DFT results

ordered PbS₀.₅Se₀.₅ [R3̄m] by DFT-LDA (remark: doubtful: the gap is so narrow that the bands may be crossed or inverted) → theoretical band gap 0.1 eV; vs measured: PbS0.5Se0.5 (alloy, Fm-3m): band gap 0.33 eV (300 K)
orthorhombic tridymite (silica) [C222₁], (001) biaxial strain, ε = +1.2% by Tersoff (force field) → energy relative to the unstrained cell 2.005 meV/atom, mean in-plane stress, positive in tension 1.673 GPa
GeBiSbS₄ [I4̄m2] by PW91 → volume 25 Å³/atom
AlGa₃B₂N₆ [Cm] by HSE06@PBE → theoretical smallest direct gap 2.826 eV